DFT results

Formula & Space group & Theory & Result & experiment \\
\hline
orthorhombic CuP₃O₉ & P2₁2₁2₁ & Boltzmann equation in r²SCAN+U & relative contribution of phonon coherences to the lattice thermal conductivity at 300 K (BTE, r2SCAN+U) 10.07 %; mean relative phonon linewidth at 300 K (BTE, r2SCAN+U) 1.38 % & - \\
rhombohedral La₂MgNiO₆ & R-3 & Boltzmann equation in r²SCAN+U & relative contribution of phonon coherences to the lattice thermal conductivity at 300 K (BTE, r2SCAN+U) 11.85 %; r2SCAN+U Boltzmann-transport phonon thermal conductivity anisotropy factor (highest/lowest direction) at T = 300 K 1.26; κ_lat along the lowest-conductivity axis (T = 300 K, BTE, r²SCAN+U) 2.73 W/m-K; mean relative phonon linewidth at 300 K (BTE, r2SCAN+U) 2.67 %; directionally averaged κL at 300 K (BTE, r2SCAN+U) 2.96 W/m-K & - \\
monoclinic Ba₂CaRhV₂F₁₄ & C2/c & Boltzmann equation in r²SCAN+U & relative contribution of phonon coherences to the lattice thermal conductivity at 300 K (BTE, r2SCAN+U) 35.99 %; mean relative phonon linewidth at 300 K (r2SCAN+U) 4.4 % & - \\
monoclinic ZnWO₄ & P2/c & Boltzmann equation in r²SCAN+U & relative contribution of phonon coherences to the lattice thermal conductivity at 300 K (BTE, r2SCAN+U) 8.00 %; r2SCAN+U Boltzmann-transport phonon thermal conductivity anisotropy factor (highest/lowest direction) at T = 300 K 2.43; κ_lat along the lowest-conductivity axis (T = 300 K, BTE, r²SCAN+U) 2.72 W/m-K; mean relative phonon linewidth at 300 K (BTE, r2SCAN+U) 2.40 %; average lattice thermal conductivity at 300 K (r2SCAN+U) 4.50 W/m-K & thermal conductivity = 3.17 W/(m K) (along b, 300 K, steady-state longitudinal heat flow) \\
monoclinic AgCoF₅ & C2/c & Boltzmann equation in r²SCAN+U & relative contribution of phonon coherences to the lattice thermal conductivity at 300 K (BTE, r2SCAN+U) 28.02 %; mean relative phonon linewidth at 300 K (r2SCAN+U) 6.0 % & - \\
rhombohedral CaCoZr(PO₄)₃ & R3c & Boltzmann equation in r²SCAN+U & relative contribution of phonon coherences to the lattice thermal conductivity at 300 K (BTE, r2SCAN+U) 49.08 %; mean relative phonon linewidth at 300 K (BTE, r2SCAN+U) 5.17 % & - \\
tetragonal Sr₂NiMoO₆ & I4/m & Boltzmann equation in r²SCAN+U & relative contribution of phonon coherences to the lattice thermal conductivity at 300 K (BTE, r2SCAN+U) 15.72 %; mean relative phonon linewidth at 300 K (BTE, r2SCAN+U) 3.50 % & - \\
monoclinic Cr₂O(PO₄) & C2/c & Boltzmann equation in r²SCAN+U & relative contribution of phonon coherences to the lattice thermal conductivity at 300 K (BTE, r2SCAN+U) 6.87 %; mean relative phonon linewidth at 300 K (r2SCAN+U) 1.8 % & - \\
monoclinic BaSr₂Y₂Cu₂PtO₁₀ & Cm & Boltzmann equation in r²SCAN+U & relative contribution of phonon coherences to the lattice thermal conductivity at 300 K (BTE, r2SCAN+U) 21.75 %; mean relative phonon linewidth at 300 K (BTE, r2SCAN+U) 3.39 % & - \\
monoclinic Mg₂NiNb₂O₈ & C2/c & Boltzmann equation in r²SCAN+U & relative contribution of phonon coherences to the lattice thermal conductivity at 300 K (BTE, r2SCAN+U) 10.00 %; mean relative phonon linewidth at 300 K (BTE, r2SCAN+U) 1.70 % & - \\
monoclinic NiWO₄ & P2/c & Boltzmann equation in r²SCAN+U & relative contribution of phonon coherences to the lattice thermal conductivity at 300 K (BTE, r2SCAN+U) 3.20 %; mean relative phonon linewidth at 300 K (BTE, r2SCAN+U) 1.59 % & - \\
orthorhombic ZnFeF₄ & Cmmm & Boltzmann equation in r²SCAN+U & relative contribution of phonon coherences to the lattice thermal conductivity at 300 K (BTE, r2SCAN+U) 5.69 %; mean relative phonon linewidth at 300 K (BTE, r2SCAN+U) 3.44 % & - \\
rhombohedral CaNi(CO₃)₂ & R-3 & Boltzmann equation in r²SCAN+U & relative contribution of phonon coherences to the lattice thermal conductivity at 300 K (BTE, r2SCAN+U) 5.10 %; mean relative phonon linewidth at 300 K (BTE, r2SCAN+U) 1.72 % & - \\
brunogeierite (Fe₂GeO₄) & - & Boltzmann equation in r²SCAN+U & relative contribution of phonon coherences to the lattice thermal conductivity at 300 K (BTE, r2SCAN+U) 4.44 %; mean relative phonon linewidth at 300 K (r2SCAN+U) 1.7 % & - \\
rutile FeF2 & P42/mnm & Boltzmann equation in r²SCAN+U & relative contribution of phonon coherences to the lattice thermal conductivity at 300 K (BTE, r2SCAN+U) 3.08 %; mean relative phonon linewidth at 300 K (BTE, r2SCAN+U) 2.57 % & - \\
monoclinic AgNiCo₃O₈ & C2/m & Boltzmann equation in r²SCAN+U & relative contribution of phonon coherences to the lattice thermal conductivity at 300 K (BTE, r2SCAN+U) 3.39 %; mean relative phonon linewidth at 300 K (r2SCAN+U) 1.0 % & - \\
monoclinic Ni₂Mn₃O₈ & C2/m & Boltzmann equation in r²SCAN+U & relative contribution of phonon coherences to the lattice thermal conductivity at 300 K (BTE, r2SCAN+U) 1.00 %; mean relative phonon linewidth at 300 K (r2SCAN+U) 0.8 % & - \\
ilmenite-type CuVO₃ & R-3 & Boltzmann equation in r²SCAN+U & relative contribution of phonon coherences to the lattice thermal conductivity at 300 K (BTE, r2SCAN+U) 15.00 %; r2SCAN+U Boltzmann-transport phonon thermal conductivity anisotropy factor (highest/lowest direction) at T = 300 K 1.90; κ_lat along the lowest-conductivity axis (T = 300 K, BTE, r²SCAN+U) 2.20 W/m-K; mean relative phonon linewidth at 300 K (BTE, r2SCAN+U) 4.70 %; average lattice thermal conductivity at 300 K (r2SCAN+U) 3.50 W/m-K & - \\
stoiberite (Cu₅V₂O₁₀) & - & Boltzmann equation in r²SCAN+U & relative contribution of phonon coherences to the lattice thermal conductivity at 300 K (BTE, r2SCAN+U) 50.67 %; mean relative phonon linewidth at 300 K (BTE, r2SCAN+U) 3.83 % & - \\
triclinic NiAsO₃ & P1 & Boltzmann equation in r²SCAN+U & relative contribution of phonon coherences to the lattice thermal conductivity at 300 K (BTE, r2SCAN+U) 3.71 %; mean relative phonon linewidth at 300 K (BTE, r2SCAN+U) 1.95 % & - \\
orthorhombic CuFeGaO₄ & Imma & Boltzmann equation in r²SCAN+U & relative contribution of phonon coherences to the lattice thermal conductivity at 300 K (BTE, r2SCAN+U) 10.35 %; mean relative phonon linewidth at 300 K (r2SCAN+U) 2.9 % & - \\
rhombohedral Ba₄CaMn₂MoO₁₂ & R3m & Boltzmann equation in r²SCAN+U & relative contribution of phonon coherences to the lattice thermal conductivity at 300 K (BTE, r2SCAN+U) 34.72 %; mean relative phonon linewidth at 300 K (r2SCAN+U) 4.1 % & - \\
bunsenite (NiO) & - & Boltzmann equation in r²SCAN+U & relative contribution of phonon coherences to the lattice thermal conductivity at 300 K (BTE, r2SCAN+U) 0.00 %; mean relative phonon linewidth at 300 K (BTE, r2SCAN+U) 1.30 % & - \\
triclinic Mg₂Co₃O₈ & P-1 & Boltzmann equation in r²SCAN+U & relative contribution of phonon coherences to the lattice thermal conductivity at 300 K (BTE, r2SCAN+U) 2.00 %; mean relative phonon linewidth at 300 K (r2SCAN+U) 1.0 % & - \\
trigonal Mg₂MnF₆ & P-31m & Boltzmann equation in r²SCAN+U & relative contribution of phonon coherences to the lattice thermal conductivity at 300 K (BTE, r2SCAN+U) 5.05 %; mean relative phonon linewidth at 300 K (r2SCAN+U) 1.7 % & - \\
GdFeO3-type BiMnO₃ & - & Boltzmann equation in r²SCAN+U & relative contribution of phonon coherences to the lattice thermal conductivity at 300 K (BTE, r2SCAN+U) 35.75 %; mean relative phonon linewidth at 300 K (r2SCAN+U) 5.9 % & - \\
Ruddlesden-Popper Sr3Fe2O6 & I4/mmm & Boltzmann equation in r²SCAN+U & relative contribution of phonon coherences to the lattice thermal conductivity at 300 K (BTE, r2SCAN+U) 8.33 %; mean relative phonon linewidth at 300 K (BTE, r2SCAN+U) 2.75 % & - \\
Mg2MnAsO6 & P1 & Boltzmann equation in r²SCAN+U & relative contribution of phonon coherences to the lattice thermal conductivity at 300 K (BTE, r2SCAN+U) 3.00 %; mean relative phonon linewidth at 300 K (r2SCAN+U) 1.3 % & - \\
orthorhombic Ba₂Cu₂O₅ & Pna2₁ & Boltzmann equation in r²SCAN+U & relative contribution of phonon coherences to the lattice thermal conductivity at 300 K (BTE, r2SCAN+U) 12.72 %; r2SCAN+U Boltzmann-transport phonon thermal conductivity anisotropy factor (highest/lowest direction) at T = 300 K 1.23; κ_lat along the lowest-conductivity axis (T = 300 K, BTE, r²SCAN+U) 2.10 W/m-K; mean relative phonon linewidth at 300 K (BTE, r2SCAN+U) 2.20 %; average lattice thermal conductivity at 300 K (r2SCAN+U) 2.32 W/m-K & - \\
triclinic CrVMoO₇ & P-1 & Boltzmann equation in r²SCAN+U & relative contribution of phonon coherences to the lattice thermal conductivity at 300 K (BTE, r2SCAN+U) 18.07 %; mean relative phonon linewidth at 300 K (BTE, r2SCAN+U) 2.84 % & - \\
rhombohedral MnSnF₆ & R-3 & Boltzmann equation in r²SCAN+U & relative contribution of phonon coherences to the lattice thermal conductivity at 300 K (BTE, r2SCAN+U) 10.15 %; mean relative phonon linewidth at 300 K (r2SCAN+U) 4.0 % & - \\
tetragonal PtVO₄ & I4₁md & Boltzmann equation in r²SCAN+U & relative contribution of phonon coherences to the lattice thermal conductivity at 300 K (BTE, r2SCAN+U) 1.77 %; mean relative phonon linewidth at 300 K (BTE, r2SCAN+U) 0.95 % & - \\